Calculated properties

Task: estimate the HISS result for L10 AlMn (+1% uniaxial deformation along [100]) (remark: doubtful).
Answer: cell volume per atom 16.5 Å³ per atom

Task: estimate the HISS result for Ge2La2NbTi (P-4m2) ((001) biaxial strain, ε = -1%).
Answer: cell volume per atom 23.8 Å³ per atom

Q: What does TM give for AgHfMg4 (P4/mmm)?
A: The cell volume per atom is 20.2 Å³ per atom.

Q: What does r²SCAN give for Ge8SnSi (Cm)?
A: The cell volume per atom is 23.6 Å³ per atom.

Q: What does HSE06 give for Cs2SrCaCl6 (Fm-3m)?
A: The cell volume per atom is 34.5 Å³ per atom.

Q: What does HSE06 give for AgAu3Ta4Zr4 (I4mm)?
A: The cell volume per atom is 19.2 Å³ per atom.

Task: estimate the PBEsol result for CdTe2Zn (Pmn21).
Answer: cell volume per atom 30.7 Å³ per atom

Task: estimate the PBEsol result for zinc-blende CuO.
Answer: cell volume per atom 11.0 Å³ per atom
Measurements on CuO (C2/c) find a volume of 10.13 Å³/atom (diffraction).

Q: What does SCAN+rVV10 give for Cd2HgZnSe3S (Pmm2) (-2.4% biaxial strain in the (001) plane) (remark: doubtful: the cell isn't fully relaxed)?
A: The cell volume per atom is 25.5 Å³ per atom.

Task: estimate the TPSS result for Si2TaTi (Pmc21).
Answer: cell volume per atom 14.8 Å³ per atom

Q: What does rVV10 give for NbTe2 (P63/mmc)?
A: The cell volume per atom is 27.7 Å³ per atom.
In the lab, NbTe2 (C2/m) shows a volume of 26.20 Å³/atom (diffraction).

Task: estimate the r2SCAN+D3(BJ) result for YHfInGa (F-43m).
Answer: cell volume per atom 21.8 Å³ per atom

Task: estimate the PET-MAD-S 1.6 (machine-learned potential) result for Hf2CN (Pnnm).
Answer: cell volume per atom 12.0 Å³ per atom

Q: What does GAM give for In3Pd3Pt3ScZr2 (Imm2)?
A: The cell volume per atom is 18.5 Å³ per atom.

Q: What does r2SCAN+D3(BJ) give for Br6CaTh (C2/m)?
A: The cell volume per atom is 35.7 Å³ per atom.

Q: What does r²SCAN give for MgHg2ZnTe3S (Cm)?
A: The cell volume per atom is 30.5 Å³ per atom.

Task: estimate the LDA result for GeNi2SiY2 (P-6m2).
Answer: cell volume per atom 16.9 Å³ per atom

Task: estimate the PET-MAD-S 1.6 (machine-learned potential) result for Cu4Te4Ti (I-42m) (+0.75% uniaxial deformation along [110]).
Answer: cell volume per atom 23.9 Å³ per atom

Q: What does PET-OMAD-S (machine-learned potential) give for KNaIn2I3Br (Pm)?
A: The cell volume per atom is 37.7 Å³ per atom.

Q: What does HSE12 give for Si3Sn (P-4m2)?
A: The cell volume per atom is 23.1 Å³ per atom.

Task: estimate the PET-MAD-S 1.6 (machine-learned potential) result for O5Ta2 (Pmmn).
Answer: cell volume per atom 13.8 Å³ per atom
In experiments on O5Ta2 (Pmmm), the volume is 12.73 Å³/atom (diffraction).

Q: What does HSE06 give for Bi2O2Se (I4/mmm) ((110) biaxial strain, ε = +3%)?
A: The cell volume per atom is 19.2 Å³ per atom.
Experimentally, unstrained Bi2O2Se (I4/mmm) has a volume of 18.49 Å³/atom (diffraction).

Q: What does PET-OMat-S (machine-learned potential) give for Al5N4P (I-4m2)?
A: The cell volume per atom is 12.2 Å³ per atom.

Task: estimate the r2SCAN+rVV10 result for TlI (Fm-3m).
Answer: cell volume per atom 42.3 Å³ per atom
In the lab, TlI (Pm-3m) shows a volume of 36.99 Å³/atom (diffraction).

Q: What does PBEsol give for Cd2GaNaSSe3 (Cm)?
A: The cell volume per atom is 26.4 Å³ per atom.

Task: estimate the r²SCAN result for MoN2 (P63/mmc) (+0.8% uniaxial strain along [1-100]).
Answer: cell volume per atom 9.5 Å³ per atom

Task: estimate the HSE06 result for GaLuSSe2TeZn (P1).
Answer: cell volume per atom 27.8 Å³ per atom

Q: What does r²SCAN give for Li3S4Ta (P-43m)?
A: The cell volume per atom is 27.8 Å³ per atom.

Q: What does LDA give for BiILi2O6 (Fm-3m)?
A: The cell volume per atom is 14.4 Å³ per atom.

Q: What does TM give for Sc6Zn2HgAl3 (Cmmm) (remark: doubtful: the cell isn't fully relaxed)?
A: The cell volume per atom is 19.1 Å³ per atom.

Task: estimate the r²SCAN result for Al2S3 (C2/m).
Answer: cell volume per atom 18.0 Å³ per atom

Q: What does PBEsol give for P2PbRb4 (R-3m)?
A: The cell volume per atom is 41.9 Å³ per atom.